Ag4Au3 (Immm, orthorhombic); HSE12s; theoretical band gap 0.00 eV
Ge4Si3Sn5 (Cm, monoclinic), neutral Si antisite on the Sn site (next to 1 Ge, 1 Si and 2 Sn), 36-atom simulation cell, with respect to the elemental phases; hybrid DFT (HSE06) (remark: doubtful: it includes the strain energy of another functional's geometry); energy of formation -0.34 eV
AlCoNiRu (I-4m2, tetragonal); hybrid DFT (HSE06); D(E) averaged from about 0.4 eV below to about 0.4 eV above E_F 0.299 states/eV per atom; spin polarisation in the vicinity of the Fermi level -14.61 %; largest on-site spin moment 2.248 μB
NiSeO4 (nickel(II) selenate) (Cmcm, orthorhombic); SCAN; largest on-site spin moment 1.710 μB
Be4Cd2SSe5 (P1, triclinic); MS2 (remark: doubtful: it includes the strain energy of another functional's geometry); ΔE_f -0.79 eV/atom
Hf5Se7Te3 (P3m1, trigonal), vanadium substitutional on Hf (site 5 of 5), substitution level 1/15; MACE-MPA-0 (machine-learned potential) (remark: doubtful: it includes the strain energy of another functional's geometry); substitution energy 1.92 eV
GaHf2Ni2 (P4/mbm, tetragonal); hybrid DFT (HSE06); theoretical band gap 0.00 eV
SrCa2Nb3O9 (P-3m1); MACE-MPA-0 (machine-learned potential); ΔE_f -2.85 eV/atom
CoFeNi2 (P-3m1, trigonal), (10-10)-oriented surface, thickness t = 8.5 Å; DFT (r2SCAN) (remark: doubtful: it includes the strain energy of another functional's geometry); surface formation energy 2.25 J/m2
Ba2LaRuO6 (Fm-3m); PBEsol+DMFT (remark: not the ground state); maximum dynamically screened moment of a d shell in the paramagnetic state 2.395 μB; largest instantaneous d-shell moment m_inst 2.707 μB
BaBiLaNiO6 (Cm, monoclinic); HISS; theoretical largest gap near E_F 0.495 eV; theoretical electronic gap between occupied and empty levels 0.495 eV
OSiZr3 (Cmcm, orthorhombic); DFT (r2SCAN); D(E) averaged from about 0.4 eV below to about 0.4 eV above E_F 0.383 states/eV per atom
Ir3Zr5 (P6_3/mcm, hexagonal), Ni substitutional on Ir, substitution level 1/12; DFT (PBEsol); substitution energy 1.26 eV
AgGeYb (P-62m, hexagonal); TM; V/N 19.9 A^3/atom; vs measured: volume = 19.81 Å³/atom (diffraction)
Ag2MgSe4Sn (I-42m, tetragonal); DFT (PBEsol); ΔE_f -0.44 eV/atom
MoO6TiZr (P1, triclinic); vdW-DF; largest on-site spin moment 1.391 μB